Computed values

compound	symmetry	system	expt.	functional	remark	result
In2AlGaO6	R3	-1% biaxial strain in the (0001) plane	-	PBEsol	-	a 5.157 Å; length of lattice vector c 13.70 Å; ρ_calc 6.666 g/cm3; average nearest-neighbor distance 1.948 Å; distance from gallium to the closest atom in its first coordination shell 1.937 Å; longest Ga–X distance (X = first-shell neighbor) 2.084 Å
ScGe2SbTe5	P3m1	-	-	rev-vdW-DF2	-	a 4.214 Å; length of lattice vector c 17.06 Å; ρ_calc 6.013 g/cm3; average nearest-neighbor distance 2.932 Å
FeCa2Rb2O4	C2/m	-	-	PBE+U	-	a 11.91 Å; unit cell dimension b 5.972 Å; length of lattice vector c 9.599 Å; conventional unit cell angle β 100.9 degrees
magnesium metagermanate	R32	at 4 GPa	MgGeO3 (ilmenite, R-3) at ambient pressure: density = 4.97 g/cm³	PBE	-	a 5.024 Å; length of lattice vector c 13.41 Å; ρ_calc 4.926 g/cm3; average nearest-neighbor distance 1.940 Å; distance from magnesium to the closest atom in its first coordination shell 1.980 Å; longest Mg–X distance (X = first-shell neighbor) 2.179 Å
ZrTi3Si2Ge2	Pm	-1.6% biaxial strain in the (010) plane	-	r2SCAN	-	a 5.062 Å; unit cell dimension b 3.722 Å; length of lattice vector c 7.159 Å; ρ_calc 5.735 g/cm3; average nearest-neighbor distance 2.525 Å; distance from zirconium to the closest atom in its first coordination shell 2.617 Å
Cu2NF	P-4m2	at 5 GPa	-	r2SCAN	-	a 2.836 Å; length of lattice vector c 5.535 Å; ρ_calc 5.971 g/cm3; average nearest-neighbor distance 1.920 Å; distance from fluorine to the closest atom in its first coordination shell 2.119 Å; longest F–X distance (X = first-shell neighbor) 2.119 Å
AlIn2PAs2	Cm	-	-	PBE	-	a 13.92 Å; unit cell dimension b 4.208 Å; length of lattice vector c 5.959 Å; ρ_calc 4.598 g/cm3; average nearest-neighbor distance 2.486 Å; conventional unit cell angle β 115.2 degrees
Al8P3As5	R3m	+2% biaxial strain in the (0001) plane	-	PBEsol	-	a 4.040 Å; length of lattice vector c 76.80 Å; ρ_calc 3.136 g/cm3; average nearest-neighbor distance 2.425 Å; distance from arsenic to the closest atom in its first coordination shell 2.460 Å; longest As–X distance (X = first-shell neighbor) 2.470 Å
InAl5N6	P31m	+3% biaxial strain in the (0001) plane	-	PBE	-	a 5.708 Å; length of lattice vector c 5.057 Å; ρ_calc 3.884 g/cm3; average nearest-neighbor distance 1.943 Å; distance from aluminum to the closest atom in its first coordination shell 1.909 Å; longest Al–X distance (X = first-shell neighbor) 1.993 Å
AlInSb2	I-42d	+2% biaxial strain in the (001) plane	-	PBEsol	-	a 6.466 Å; length of lattice vector c 12.39 Å; ρ_calc 4.941 g/cm3; average nearest-neighbor distance 2.726 Å; distance from aluminum to the closest atom in its first coordination shell 2.689 Å; longest Al–X distance (X = first-shell neighbor) 2.689 Å
Mo3WS6Se2	Cm	+4.5% biaxial strain in the (100) plane	-	r2SCAN+D3(BJ)	-	a 25.29 Å; unit cell dimension b 3.345 Å; length of lattice vector c 5.790 Å; ρ_calc 5.714 g/cm3; average nearest-neighbor distance 2.454 Å; distance from tungsten to the closest atom in its first coordination shell 2.431 Å
Sn2Ag3Ni3	Amm2	-3% biaxial strain in the (001) plane	-	PBEsol	-	a 4.307 Å; unit cell dimension b 5.452 Å; length of lattice vector c 10.34 Å; ρ_calc 10.08 g/cm3; average nearest-neighbor distance 2.647 Å; distance from nickel to the closest atom in its first coordination shell 2.590 Å
GeSiO4	Cm	-2% biaxial strain in the (100) plane	-	PBE	-	a 9.898 Å; unit cell dimension b 10.30 Å; length of lattice vector c 5.035 Å; ρ_calc 2.435 g/cm3; average nearest-neighbor distance 1.671 Å; distance from silicon to the closest atom in its first coordination shell 1.632 Å
NbSe2F	Amm2	-	-	PBEsol	-	a 4.112 Å; unit cell dimension b 9.919 Å; length of lattice vector c 10.44 Å; ρ_calc 4.210 g/cm3; average nearest-neighbor distance 2.234 Å; shortest distance between niobium and a neighbouring atom 1.881 Å
perovskite-type Mn4C	-	-2% biaxial strain in the (111) plane	unstrained Mn4C (Pm-3m): a = 3.873 Å (X-ray powder diffraction)	PBE	doubtful	a 3.741 Å; ρ_calc 7.359 g/cm3; average nearest-neighbor distance 2.019 Å; distance from manganese to the closest atom in its first coordination shell 1.870 Å; longest Mn–X distance (X = first-shell neighbor) 2.675 Å; out-of-plane strain normal to (111) 1.431 %
Al2PAs	R3m	-1% uniaxial strain along [1-100]	-	PBEsol	-	a 3.915 Å; length of lattice vector c 19.35 Å; ρ_calc 3.079 g/cm3; average nearest-neighbor distance 2.388 Å; distance from phosphorus to the closest atom in its first coordination shell 2.370 Å; longest P–X distance (X = first-shell neighbor) 2.393 Å